Computed values

Compound & Symmetry & Case & Functional & Remark & Result & measured \\
\hline
Cd7S6Se & R3m & - & rSCAN & - & electron effective mass m* 0.13 m_e & - \\
Zn3GeO4 & R3m & - & DFT (LDA) & doubtful & mh* (harmonic average over directions) 3.385 m_e & - \\
TiSiC2 & R3m & (0001) in-plane biaxial strain of +1.5% & DFT-PBEsol & - & atomic volume 12 Å^3/atom & - \\
AgSnF6 & P-1 & +3% biaxial strain in the (001) plane & DFT-PBEsol & - & atomic volume 14 Å^3/atom & unstrained AgSnF6 (P-1): volume 14.73 Å³/atom (diffraction) \\
Au6CTe & P-6m2 & - & DFT-PBE & - & ρ_calc 13.68 g/cm3; a-axis length 4.705 Å; c-axis length 8.366 Å; Au-site bond distance averaged over the first neighbor shell 2.868 Å & - \\
ferroelectric orthorhombic hafnium dioxide & - & 7.5 GPa & DFT-r2SCAN & - & a-axis length 5.171 Å; unit-cell edge length b 4.962 Å; c-axis length 4.980 Å; ρ_calc 10.94 g/cm3; average nearest-neighbor distance 2.039 Å; shortest O–X distance (X in the first shell) 2.011 Å & HfO2 (phase not stated) at ambient pressure: density 10.2 g/cm³ \\
HfZr2SnO8 & I-4 & - & DFT-PBEsol & - & mh* (harmonic average over directions) 1.496 m_e & - \\
Y2Ni8GaAl & Cmmm & - & DFT-PBEsol & - & atomic volume 14 Å^3/atom & - \\
wurtzite cadmium(II) sulfide & P6_3mc & - & DFT-r2SCAN & doubtful & average nearest-neighbor distance 2.547 Å & - \\
CuH2OCl & Cmcm & - & DFT-PBEsol & - & E_form -0.7 eV per atom & - \\
ZnSnN2 & P-6m2 & - & PBE+D3(BJ) & - & ρ_calc 5.956 g/cm3; average nearest-neighbor distance 1.990 Å; a-axis length 3.447 Å; c-axis length 5.748 Å; average distance from the Sn site to its 3 nearest neighbors 1.990 Å & - \\
Hf2ZrAl & Pmm2 & - & DFT-PBEsol & - & density of states N(E) averaged over approximately EF ± 0.2 eV 0.886 states/eV per atom; average vF 2.644 10⁵ m/s & - \\
InGaPAs & P3m1 & -0.8% biaxial strain in the (0001) plane & DFT-r2SCAN & - & E_strained − E_unstrained 1.493 meV atom⁻¹; direction-averaged in-plane stress σip (positive for tension) -1.211 GPa & - \\
CsRbMnH6 & F-43m & on the lattice of CsKMnH6 & PET-OMat-S+D3(BJ) (machine-learned potential) & without LO-TO splitting & highest phonon wavenumber at q = 0 (without LO–TO splitting) 1691 cm-1 & - \\
Ga2AlP2Sb & P3m1 & - & PET-MAD-S 1.6 (machine-learned potential) & - & G_Hill 39.46 GPa; Young's modulus E in the Hill approximation 98.93 GPa; c11 122.4 GPa; c12 39.37 GPa; c13 34.46 GPa; c33 141.7 GPa & - \\
AuPdSn2 & P-3m1 & - & DFT (LDA) & - & E_form -0.4 eV per atom & - \\
CaCr4O7 & C2/c & - & PBE+U & - & E_form -2.2 eV per atom & - \\
Ba2SnPbO6 & P4/mmm & - & DFT (LDA) & doubtful & density of states N(E) averaged over approximately EF ± 0.2 eV 0.054 states/eV per atom & - \\
hcp Ir & P63/mmc & -1.5% biaxial strain in the (11-20) plane & DFT-PBE & - & atomic volume 14 Å^3/atom & unstrained Ir (Fm-3m): volume 14.15 Å³/atom (diffraction) \\
Ca2ZrTiO6 & P4/mmm & - & rigid-ion Morse (force field) & - & c44 79.65 GPa; Poisson's ratio (Voigt–Reuss–Hill average) 0.264; longitudinal wave velocity of the polycrystalline aggregate 8.801 km s⁻¹; transverse wave speed cT in a polycrystalline solid 4.987 km s⁻¹; θD^el 705.0 K & - \\
Fe2Co2Pt3 & I4mm & - & DFT-PBE & - & E_form -0.1 eV per atom & - \\
MnFe2 & C2/m & -0.8% biaxial strain in the (010) plane & DFT-PBEsol & - & a-axis length 7.653 Å; unit-cell edge length b 3.468 Å; c-axis length 2.430 Å; ρ_calc 8.985 g/cm3; average nearest-neighbor distance 2.409 Å; shortest Mn–X distance (X in the first shell) 2.422 Å & - \\
ordered Cd0.5Hg0.5Br2 & P-4m2 & (001) in-plane biaxial strain of -1% & DFT-HSE06 & - & calculated smallest valence-to-conduction band gap at the same k-point 2.667 eV & - \\
WSe2 & - & sheet & HSE06@PBE & - & valence band maximum below the vacuum level 5.2 eV & - \\